Calculated properties

Q: What does PET-OMat-S (machine-learned potential) give for InS (I4/mcm)?
A: The volume is 26.3 Å³/atom.
In experiments on InS (Pnnm), the volume is 23.29 Å³/atom (diffraction).

Task: estimate the r²SCAN result for AgZn2 (No. 194).
Answer: volume 15.0 Å³/atom

Q: What does GGA-PBE give for CuAgAl2S2Se2 (No. 1)?
A: The volume is 21.8 Å³/atom.

Q: What does SevenNet-l3i5 (machine-learned potential) give for MoSi2C3 (No. 44)?
A: The volume is 11.2 Å³/atom.

Q: What does PET-OMAD-S (machine-learned potential) give for Nb2Cd3P4 (P-43m)?
A: The volume is 21.4 Å³/atom.

Q: What does LDA give for BN (No. 187)?
A: The volume is 8.7 Å³/atom.
In experiments on BN (F-43m), the volume is 5.91 Å³/atom (diffraction).

Task: estimate the PBE+D3 result for SbSeI (No. 62).
Answer: volume 33.6 Å³/atom
Measurements on it find a volume of 31.15 Å³/atom (diffraction).

Task: estimate the MACE-MPA-0 (machine-learned potential) result for BaLi2GeSe4 (I-42m).
Answer: volume 26.3 Å³/atom

Q: What does GGA-PBEsol give for hexagonal TaSi2?
A: The volume is 14.3 Å³/atom.
In experiments on TaSi2 (P6422), the volume is 14.47 Å³/atom (diffraction).

Q: What does MACE-MPA-0 (machine-learned potential) give for Zn6Se3TeS2 (P2)?
A: The volume is 21.3 Å³/atom.

Task: estimate the r2SCAN+rVV10 result for ordered GeS0.5Te0.25Se0.25 (No. 6).
Answer: volume 23.6 Å³/atom

Task: estimate the MACE-MPA-0 (machine-learned potential) result for HfTaSi4 (No. 12).
Answer: volume 15.4 Å³/atom

Task: estimate the PET-MAD-S 1.6+D3(BJ) (machine-learned potential) result for ordered AlP0.2As0.6Sb0.2 (No. 160).
Answer: volume 23.3 Å³/atom

Task: estimate the r²SCAN result for L10 NiPd.
Answer: volume 12.9 Å³/atom

Task: estimate the PET-OMat-S+D3(BJ) (machine-learned potential) result for HfSSe (No. 8).
Answer: volume 23.0 Å³/atom

Q: What does r2SCAN+rVV10 give for NbMoSi3C5 (No. 8)?
A: The volume is 11.6 Å³/atom.

Q: What does LDA give for BaPbHf2O6 (No. 107)?
A: The volume is 13.9 Å³/atom.

Task: estimate the SevenNet-0 (machine-learned potential) result for ordered Ge0.5Si0.5O2 (No. 65).
Answer: volume 8.9 Å³/atom

Q: What does PET-OMat-S (machine-learned potential) give for Ta4CuPt3Al8 (No. 71)?
A: The volume is 15.9 Å³/atom.

Q: What does PET-OMAD-S (machine-learned potential) give for Al2B3As5 (No. 160)?
A: The volume is 17.1 Å³/atom.

Q: What does PBE+D3 give for Li2ZnGe2O6 (No. 3)?
A: The volume is 14.6 Å³/atom.

Task: estimate the EAM (force field) result for AlPb (No. 12).
Answer: volume 24.5 Å³/atom

Q: What does revPBE give for CaCu4Pt (No. 187)?
A: The volume is 16.4 Å³/atom.

Task: estimate the LDA result for sphalerite-type CdSe.
Answer: volume 27.7 Å³/atom
Experimentally, CdSe (P63mc) has a volume of 28.05 Å³/atom (diffraction).

Task: estimate the r2SCAN+D3(BJ) result for K3NaSe2O6 (P-3).
Answer: volume 16.6 Å³/atom

Q: What does LDA give for InGaScAlO6 (Cm)?
A: The volume is 11.5 Å³/atom.

Q: What does PET-OMat-S+D3(BJ) (machine-learned potential) give for In4Ga2Se3S3 (No. 8)?
A: The volume is 24.4 Å³/atom.

Q: What does SevenNet-0 (machine-learned potential) give for rock-salt RbH (Fm-3m)?
A: The volume is 28.2 Å³/atom.
As measured, it has a volume of 27.35 Å³/atom (298 K, diffraction).

Task: estimate the SevenNet-0 (machine-learned potential) result for Hf2TaC3 (I4/mmm).
Answer: volume 12.0 Å³/atom

Q: What does GGA-PBEsol give for ordered InP0.5As0.5 (No. 122)?
A: The volume is 26.6 Å³/atom.

Q: What does MACE-MPA-0 (machine-learned potential) give for CoRuSi4 (No. 123)?
A: The volume is 13.9 Å³/atom.

Q: What does PET-MAD-S 1.6 (machine-learned potential) give for ordered PtGe0.5Si0.5 (No. 51)?
A: The volume is 15.4 Å³/atom.